First-principles data

| Crystal | Symmetry | System | Theory | Remark | Result | experiment |
|---|---|---|---|---|---|---|
| Ba2YBiO2Te3 | Cm, monoclinic | - | PBEsol | doubtful | reciprocal of the direction-averaged inverse hole effective mass 0.934 m_e | - |
| C4H6N4O3S2 | P-1, triclinic | -1% (100) biaxial strain | r2SCAN+D3(BJ) | - | a-axis length 5.297 Å; unit-cell parameter b 8.727 Å; lattice parameter c 9.141 Å; mass per unit volume 1.870 g/cm^3; mean NN distance 1.223 Å; smallest first-neighbour distance of hydrogen 1.021 Å | C4H6N4O3S2 (P-1): a = 5.318, b = 9.065, c = 9.43 Å (single crystal, single-crystal X-ray diffraction, on the paper's own axes) |
| BeCd4S5 | I-4 | - | B3PW91 | - | calculated E_g 2.90 eV | - |
| B19 TiPd | Pmma | +1% uniaxial strain along [001] | r2SCAN | - | average volume per atom 15.5 Å^3/atom | unstrained TiPd (Pm-3m): volume 16.08 Å³/atom (diffraction) |
| AuCuIn2Sb4 | P3m1, trigonal | - | BLYP | doubtful | density of states within about 0.2 eV of the Fermi energy 0.462 states/eV per atom | - |
| TiZnGa | P63/mmc, hexagonal | - | HSE12s | - | bulk modulus 121 GPa | - |
| Tl2NbO3F | I4mm, tetragonal | - | HSE06 | - | average volume per atom 17.5 Å^3/atom | - |
| La6SnPb2 | Amm2, orthorhombic | - | SevenNet-l3i5 (machine-learned potential) | doubtful | average volume per atom 34.5 Å^3/atom | - |
| KIF | I4/mmm, tetragonal | - | PBE0 | - | calculated minimum direct band gap 3.110 eV | - |
| ScTaFeGe2 | C2/m, monoclinic | lattice parameters set to ScZrFeGe2 values | GAM | - | density of states within about 0.2 eV of the Fermi energy 0.629 states/eV per atom | - |
| Al2Te3 | I41md, tetragonal | - | r2SCAN | - | heat of formation -0.54 eV per atom | Al2Te3 (phase not stated): formation enthalpy -78 kcal/mol (298 K, combustion microbomb calorimetry) |
| MgZrN2 | I41/amd, tetragonal | - | HSEsol | - | calculated minimum direct band gap 1.501 eV | - |